Simulation summary

We ran GGA-PBEsol on Ag₂ZnTiO₄ (space group P3̄m1) and found that its magnetic moment is 0.07 μB per atom.

When AgCrS2 (space group C2/m) (+2.4% biaxial strain in the (001) plane) is calculated with AM05, the magnetic moment is 0.00 μB per atom.

We ran r²SCAN on manganese gallium nitride (space group Pm3̄m) and found that its magnetic moment is 2.13 μB per atom.

We ran GGA-PBE on MgMnF₄ (space group P4/mmm) and found that its magnetic moment is 0.83 μB per atom.

We ran GGA-PBEsol on PdRuCo4Pt2 (space group P2/m) and found that its magnetic moment is 1.02 μB per atom.

When Ba₂MnSn₂O₇ (space group P4̄2₁m) is calculated with PBE+U, the magnetic moment is 0.00 μB per atom.

We ran GGA-PBE on Ti2YScO6 (space group P3m1) (at 3 GPa) and found that its magnetic moment is 0.20 μB per atom.

We ran PBE+D3(BJ) on TiPtTe₄ (space group P2/m) and found that its magnetic moment is 0.04 μB per atom.

When Pb₂FeCoO₆ (space group Fm3̄m) (at a pressure of 4 GPa) is calculated with vdW-DF-cx, the magnetic moment is 0.47 μB per atom.

When VMoS2Se2 (space group P-6m2) (+2.4% biaxial strain in the (0001) plane) is calculated with r2SCAN+rVV10, the magnetic moment is 0.17 μB per atom.

We ran GGA-PBEsol on PtFe₄ (space group I4/mmm) and found that its magnetic moment is 2.19 μB per atom.

When Eu2MnSi2O7 (P-421m) is measured, the saturation moment per atom is 0.75 μB (powder, M(H) up to 9 T at 1.8 K). We ran PBE+U on Eu2MnSi2O7 (space group P-421m) and found that its magnetic moment is 0.75 μB per atom.

We ran PBE+U on KNiSiO₄ (space group P6₃) and found that its magnetic moment is 0.00 μB per atom.

When Mn₃Ni₃BiP₂ (space group P6̄) is calculated with GGA-PBE, the magnetic moment is 0.96 μB per atom.

When Fe₃Co₂Ni (space group Cmmm) is calculated with GGA-PBEsol, the magnetic moment is 2.01 μB per atom.

When LaAgVO₄ (space group P4/nmm) is calculated with r²SCAN, the magnetic moment is 0.00 μB per atom.

When a 2D slab of chromium phosphorus tetrasulfide (ε_biax = +1% in plane) is calculated with GGA-PBE, the magnetic moment is 0.50 μB per atom.

When ScAu2FeO4 (space group C2/m) is calculated with GGA-PBE, the magnetic moment is 0.00 μB per atom.

We ran HSEsol on VAlO₃ (space group R3c) (spin-polarized, FM) and found that its magnetic moment is 0.40 μB per atom.

When RhCu₂ (space group I4/mmm) is calculated with GGA-PBEsol (remark: doubtful), the magnetic moment is 0.00 μB per atom.

We ran LDA+U on AgFeC₂O₆ (space group R3̄) (remark: not the ground state) and found that its magnetic moment is 0.50 μB per atom.

When BaCaFe₂O₆ (space group P4/mmm) is calculated with GGA-PBE, the magnetic moment is 0.73 μB per atom.

When Co₂RuSi (space group Fm3̄m) is calculated with DFT-LDA (remark: doubtful), the magnetic moment is 0.75 μB per atom.

We ran r²SCAN on Cs₄CrSbO₅ (space group Cm) and found that its magnetic moment is 0.27 μB per atom.